{"compound": "CaHf2S4", "space_group": "P2/m", "system": "wavelength: 633, thickness: 10", "method": "DFT-PBEsol", "average C_abs/V of a small sphere in water (λ = 400–700 nm) [μm² per μm³]": 11.2, "average C_abs/V of a small sphere in water (λ = 700–1350 nm) [μm² per μm³]": 20.4, "avg. imaginary dielectric constant from band-to-band transitions (800–2500 nm)": 1.8}
{"compound": "K2SnGeH6", "space_group": "P21/m", "method": "r2SCAN+rVV10", "calculated direct band gap [eV]": 2.34}
{"compound": "Na3(NH2)2Br", "space_group": "P-1", "method": "HSE06+D3", "E_form [eV per atom]": -0.68}
{"compound": "BaTi3O6", "space_group": "C2/m", "method": "r2SCAN+rVV10", "E_form [eV per atom]": -3.28}
{"compound": "NaAsS2", "space_group": "P21/c", "measured": "density 2.86 g/cm³ (monoclinic, directly measured density)", "method": "r2SCAN+rVV10", "D_calc [g/cm^3]": 2.96, "decomposition energy ΔEd (compound minus competing phases) [meV atom⁻¹]": -43, "cohesive energy (E_coh) [eV per atom]": 3.30}
{"compound": "rhombohedral perovskite LaAlO3", "measured": "formation enthalpy -1801.6 kJ/mol (perovskite, 298 K)", "method": "DFT-HSE06", "E_form [eV per atom]": -3.44}
{"compound": "K3TbCl6", "space_group": "R3", "method": "DFT-r2SCAN", "hydrostatic piezoelectric coefficient dh [pC/N]": 6.2, "lowest principal piezoelectric d coefficient (E ∥ polar axis) [pC/N]": -4.1, "largest shear piezoelectric strain constant [pC/N]": 14.4, "highest piezoelectric coupling k² for thickness-shear vibration [%]": 2.1}
{"compound": "Bi2PtTe2Se3", "space_group": "P-3m1", "method": "r2SCAN+D4", "magnetic moment [μB per atom]": 0.00}
{"compound": "HgSnP2Se6", "space_group": "P21", "method": "r2SCANh", "E_form [eV per atom]": -0.24}
{"compound": "IrI2F2", "space_group": "Cmmm", "method": "DFT-r2SCAN", "spectral width of the transparent region above the lowest plasmon frequency [eV]": 0.28, "spectral width of the hyperbolic region [eV]": 0.92, "CIELAB chroma": 9, "CIE 1976 lightness (L*)": 66, "color coordinate a*": -7, "CIELAB b*": 4}
{"compound": "Hg3Te2I2", "space_group": "C2", "system": "non-spin-polarized", "measured": "Hg3Te2I2 (phase not stated): density 7.08 g/cm³ (powder)", "method": "r2SCAN+rVV10", "D_calc [g/cm^3]": 7.42, "cohesive energy (E_coh) [eV per atom]": 1.74}
{"compound": "Zr5Ge3B", "space_group": "P63/mcm", "method": "DFT-r2SCAN", "magnetic moment [μB per atom]": 0.00}
{"compound": "KLaRu4P4", "space_group": "P4/mmm", "method": "DFT-r2SCAN", "D_calc [g/cm^3]": 6.16, "decomposition energy ΔEd (compound minus competing phases) [meV atom⁻¹]": -12, "cohesive energy (E_coh) [eV per atom]": 5.31, "total density of states (TDOS) at EF [per eV per atom]": 0.30}
{"compound": "Hf2TiSb3", "space_group": "R-3m", "method": "r2SCAN+rVV10", "D_calc [g/cm^3]": 9.12, "decomposition energy ΔEd (compound minus competing phases) [meV atom⁻¹]": 66, "cohesive energy (E_coh) [eV per atom]": 5.01, "total density of states (TDOS) at EF [per eV per atom]": 0.65}
{"compound": "Li7F", "space_group": "P-3m1", "method": "r2SCAN+rVV10, from the Fermi surface", "average Drude plasma frequency [eV]": 5.42}
{"compound": "CaCl2-type PtO2", "measured": "PtO2 (P-3m1): band gap 1.8 eV (nanostructure, quoted from Jin et al.)", "method": "DFT-HSE06", "calculated bandgap energy [eV]": 1.81}
{"compound": "LuAuO2", "space_group": "R-3m", "system": "gap: HSE06, wavelength: 589, thickness: 500", "method": "an independent-particle absorption spectrum (r2SCAN+rVV10, shifted to HSE06's gap)", "calculated blueshift of the optical absorption onset from the electronic band gap [eV]": 0.00, "polarization anisotropy of the absorption onset [eV]": 0.05, "optical absorption coefficient α at 589 nm [per μm]": 0.00, "theoretical maximum solar cell efficiency for a film 500 nm thick [%]": 1.4, "real part of the complex refractive index at 589 nm": 2.46, "birefringence Δn at 589 nm": 0.257}
{"compound": "K4Sr2As2O", "space_group": "I4/mmm", "method": "r2SCAN+rVV10", "volume per atom [A^3/atom]": 26.6}
{"compound": "Ba2CdTe3", "space_group": "Pnma", "method": "r2SCAN+rVV10", "D_calc [g/cm^3]": 5.70, "decomposition energy ΔEd (compound minus competing phases) [meV atom⁻¹]": -7, "cohesive energy (E_coh) [eV per atom]": 3.80}
{"compound": "PbS", "space_group": "Cmcm", "measured": "PbS (Fm-3m): hole mass 0.1 m_e (approximate); PbS (halite, Fm-3m): electron mass 0.16 m_e (density-of-states)", "method": "r2SCAN+rVV10", "DOS effective mass of electrons mde [m0]": 0.95, "effective electron mass mn* in the direction of lowest mass [m0]": 0.09, "maximum directional electron effective mass [m0]": 3.20, "interband spacing to the next-higher band at the electron band edge [eV]": 3.35, "valence-band DOS effective mass [m0]": 0.61, "hole effective mass in the lightest direction [m0]": 0.18}
{"compound": "hexagonal ZnTe", "space_group": "P63mc", "measured": "ZnTe (F-43m): hole mass 0.65 m_e (298 K)", "method": "DFT-r2SCAN", "mh* along the heaviest direction [m0]": 1.057, "splitting between the top two valence bands at the VBM [eV]": 0.00, "n-type Nv*K*": 0.9}
{"compound": "Rb3TlF6", "space_group": "I4/mmm", "method": "DFT-r2SCAN", "calculated bandgap energy [eV]": 3.73}
{"compound": "SrBeF4", "space_group": "P21/c", "system": "temperature: 300", "method": "Boltzmann equation in r2SCAN", "r2SCAN direction-averaged lattice thermal conductivity κL at 300 K [W m-1 K-1]": 1.25, "smallest eigenvalue of the κL tensor at 300 K (r2SCAN-BTE) [W m-1 K-1]": 1.21, "max/min LTC anisotropy at 300 K (DFT-r2SCAN + BTE)": 1.08, "mean relative phonon linewidth at 300 K (BTE, r2SCAN) [%]": 5.8, "off-diagonal share of the lattice thermal conductivity at 300 K from r2SCAN Boltzmann transport [%]": 38}
{"compound": "PmTl6In", "space_group": "P4/mmm", "method": "DFT-r2SCAN", "remark": "4f moments left out", "magnetic moment [μB per atom]": 0.00}